DFT results

| Formula | Space group | Case | Method | Mean atomic volume [A^3/atom] | observed |
|---|---|---|---|---|---|
| AgSb2Br12 | P-1 | - | r2SCAN+D3(BJ) | 30.7 | - |
| Zn2Be2STe3 | Pmm2 | at 1.5 GPa | MACE-MPA-0 (machine-learned potential) | 23.3 | - |
| Al7CoNb2Ti2 | Imm2 | - | DFT (r2SCAN) | 15.4 | - |
| MnSi | Pm-3m | - | DFT (LDA) | 10.4 | MnSi (P213): volume 11.84 Å³/atom (diffraction) |